DFT results

Q: What does DFT-LDA give for KNaMgTe2 (I-4m2)?
A: The elastic stiffness coefficient c11 is 41.69 GPa, the elastic stiffness coefficient c12 is 11.11 GPa, the elastic stiffness coefficient c13 is 10.81 GPa, the elastic stiffness coefficient c33 is 40.06 GPa and the elastic stiffness coefficient c44 is -0.24 GPa.

Q: What does HSE12 give for ScGa₂Al₂N₅ (R3m) (+1% biaxial strain in the (0001) plane)?
A: The lowest ω_opt(Γ) (< 0 if imaginary) is 72.13 cm-1.

Task: estimate the DFT (PBEsol) result for In₂GaAlSb₄ (I4̄2m).
Answer: elastic stiffness coefficient c44 31.62 GPa, Poisson's ratio ν_H in the Hill approximation 0.278, empirical Vickers hardness estimate 3.696 GPa, isotropic aggregate V_P 3.862 km s⁻¹, polycrystalline transverse sound velocity 2.141 km s⁻¹ and Debye temperature Θ_D from the average sound velocity 224.6 K

Q: What does PBEsol+DMFT give for LiVCoAl (F4̄3m) (+2.4% biaxial strain in the (001) plane)?
A: The largest long-lived d-shell local moment in the paramagnetic state is 0.078 μ_B and the maximum instantaneous local moment of a d shell is 1.955 μ_B.

Task: estimate the r²SCAN+SOC result for BaAgGa (P4/nmm).
Answer: DOS within ~0.2 eV of E_F 0.769 states/eV per atom

Task: estimate the DFT (r2SCAN) result for Rb₂PdF₂Br₂ (Pmm2).
Answer: mean clamped-ion dielectric constant 2.723 and static refractive index n(0) averaged over directions 1.650

Q: What does WC give for Sr4BaS5 (I4/mmm)?
A: The average electron effective mass is 0.40 mₑ.

Q: What does BEEF-vdW give for Mg₆SSe₂Te₃ (Pm) (remark: doubtful: it includes the strain energy of another functional's geometry)?
A: The ΔE_f is -1.10 eV per atom.

Q: What does DFT (r2SCAN) give for Ag₂TaAsO₆ (P1̄)?
A: The computed E_g is 2.08 eV.

Task: estimate the DFT (PBEsol) result for LaNi₂In₂B (P4/mmm).
Answer: elastic stiffness coefficient c33 159.5 GPa, elastic stiffness coefficient c44 74.71 GPa, Poisson's ratio ν_H in the Hill approximation 0.280, isotropic aggregate V_P 4.862 km s⁻¹, polycrystalline transverse sound velocity 2.688 km s⁻¹ and Debye temperature Θ_D from the average sound velocity 346.3 K

Q: What does r²SCAN+rVV10 give for Cr₂MoVN₄ (P3m1) (+0.8% biaxial strain in the (0001) plane)?
A: The volume per atom is 8.7 Å³/atom.

Q: What does DFT-LDA give for Mo2CuRh (I4/mmm) (on the lattice of Mo2IrRh)?
A: The DOS within ~0.2 eV of E_F is 1.307 states/eV per atom and the avg. Fermi velocity v_F is 2.867 10⁵ m/s.

Task: estimate the MACE-MPA-0 (machine-learned potential) result for TiAu₂ (I4/mmm) (+1.2% biaxial strain in the (100) plane) (remark: without LO-TO splitting).
Answer: highest optical phonon frequency at Γ 195 cm-1

Q: What does hybrid DFT (HSE06) give for chalcopyrite MgGeP₂?
A: The computed minimum direct band gap is 2.129 eV.
Measurements on MgGeP2 (sphalerite, F-43m) find a band gap of 2.0 eV.

Q: What does DFT-LDA give for LaSc₂NO₂ (P3̄m1)?
A: The DOS within ~0.2 eV of E_F is 0.232 states/eV per atom.

Task: estimate the DFT (PBEsol) result for TaWMoRh (P4mm).
Answer: Debye temperature Θ_D from the average sound velocity 331.3 K

Task: estimate the DFT (r2SCAN) result for Al3P2Sb (I-4m2) (-1% uniaxial strain along [001]).
Answer: volume per atom 23.1 Å³/atom

Q: What does DFT (PBEsol) give for In₄BNP₄ (R3m)?
A: The ΔE_f is 0.10 eV per atom.

Task: estimate the DFT (PBEsol) result for Cs2ThBr5I (I4mm).
Answer: ΔE_f -1.92 eV per atom

Task: estimate the DFT (PBEsol) result for LaAu₂Pt₃ (Cmmm) (remark: without LO-TO splitting).
Answer: highest optical phonon frequency at Γ 220 cm-1

Task: estimate the DFT (PBEsol) result for In2LuAlS6 (R3).
Answer: Debye temperature Θ_D from the average sound velocity 315.4 K

Q: What does DFT (PBEsol) give for Ga₃Al₃B₂P₈ (R3m)?
A: The ΔE_f is -0.29 eV per atom.

Task: estimate the PET-OMAD-S (machine-learned potential) result for Ga₃Sb₂As (P1̄).
Answer: max. Γ phonon freq. (computed cell) 244.5 cm-1 and ΔH_mix relative to GaSb (R3̄m) and GaAs (R3̄m) 5.600 meV/atom

Task: estimate the hybrid DFT (HSE06) result for CaMgAgY (F4̄3m) (+3.6% uniaxial strain along [110], other dimensions held) (remark: without LO-TO splitting).
Answer: highest optical phonon frequency at Γ 220 cm-1

Q: What does WC give for CaTlInBr2Cl2 (Cm) (remark: doubtful: it includes the strain energy of another functional's geometry)?
A: The ΔH_mix relative to CaTlInBr₄ (Cm) and CaTlInCl₄ (Cm) is 2.569 meV/atom.

Q: What does PET-MAD-S 1.6 (machine-learned potential) give for Ag3PS4 (Pmn21) (+0.5% biaxial strain in the (100) plane)?
A: The volume per atom is 21.4 Å³/atom.
As measured, unstrained Ag3PS4 (Pmn21) has a volume of 21.32 Å³/atom (diffraction).

Q: What does hybrid DFT (HSE06) give for Y2NBr3 (C2/m)?
A: The ΔE_f is -2.09 eV per atom.

Task: estimate the r²SCAN+rVV10 result for Rh₂Ni₂Mg₃In (Fmmm).
Answer: volume per atom 14.5 Å³/atom

Task: estimate the hybrid DFT (HSE06) result for Ga₄PAsSb₂ (R3m).
Answer: volume per atom 25.2 Å³/atom

Q: What does HSEsol give for ZrPtSi (F4̄3m)?
A: The computed minimum direct band gap is 2.481 eV.

Task: estimate the vdW-DF2 result for Ga4As2BiP (I-4) (+1.6% biaxial strain in the (110) plane) (remark: without LO-TO splitting).
Answer: highest optical phonon frequency at Γ 267 cm-1

Q: What does PBE0 give for BaAgP (P63/mmc)?
A: The computed E_g is 1.42 eV.